Computed values

[PET-OMat-S (machine-learned potential)] copper cadmium gallium sulfide CuCd₂GaS₄ (No. 121): atomic volume = 22.4 Å³/atom
[r2SCAN] lanthanum nickel oxide La₂Ni₂O₅ (No. 84): atomic volume = 13.1 Å³/atom
[HISS] TaNi2Si2 (Fmmm): atomic volume = 12.4 Å³/atom
[HSE06] CoSr₃C₃N₃ (No. 176): atomic volume = 17.5 Å³/atom
[SevenNet-l3i5 (machine-learned potential)] CuSi₂P₃ (No. 8): atomic volume = 17.8 Å³/atom
[PBEsol] Sr-Pd-Ga compound SrPdGa₂ (No. 166): atomic volume = 22.1 Å³/atom
[PET-MAD-S 1.6+D3(BJ) (machine-learned potential)] Cd₂Ag₃CuGe₂Te₈ (No. 5): atomic volume = 30.8 Å³/atom
[MACE-MPA-0+D3(BJ) (machine-learned potential)] zinc selenide ZnSe (No. 160): atomic volume = 22.9 Å³/atom; vs observed: ZnSe (F-43m): volume 22.76 Å³/atom (diffraction)